compound & symmetry & system & theory & result & experiment \\
\hline
NaCl-type lanthanum monoselenide & - & - & r2SCAN & bulk modulus B$_{0}$ 73 GPa & bulk modulus 74 GPa \\
KBiCl$_{4}$ & - & free-standing 2D crystal & RPBE+D3 & calculated band-gap energy 2.80 eV & - \\
trigonal HfTa$_{4}$NbC$_{6}$ & P3m1, trigonal & +2.4% [11$\bar{2}$0] uniaxial strain, lateral dimensions fixed & PBE & calculated band-gap energy 0.00 eV & - \\
WTe$_{2}$ (tungsten ditelluride) & - & free-standing 2D crystal & HSE06@PBE & calculated band-gap energy 1.43 eV & - \\
ilmenite-type magnesium metastannate & R$\bar{3}$, rhombohedral & - & LDA & volumetric mass density 5.758 g/cm^3; average nearest-neighbor distance 2.028 angstrom; lattice parameter a 5.234 angstrom; lattice parameter c 13.94 angstrom; ⟨d$_{NN}$⟩ (Sn site, 6-fold coordination) 2.075 angstrom & a = 5.25, c = 14.09 Å (ilmenite, X-ray diffraction) \\
orthorhombic ordered Hf$_{0.5}$Zr$_{0.5}$O$_{2}$ & Cmmm, orthorhombic & +3% biaxial strain parallel to (001) & PBEsol & static relative permittivity 37.8 & Hf0.5Zr0.5O2 (orthorhombic Pca2_1 (ferroelectric), Pca21): static permittivity 32 (film, 10 nm, 300 K, capacitance-electric field measurement) \\
sphalerite (zinc sulfide) & - & - & PBEsol & mean atomic volume 19.2 Å³/atom & volume 19.78 Å³/atom (diffraction) \\
Pb3CGe2 & P3m1 & - & PET-OMat-S (machine-learned potential) & bulk modulus B$_{0}$ 42 GPa & - \\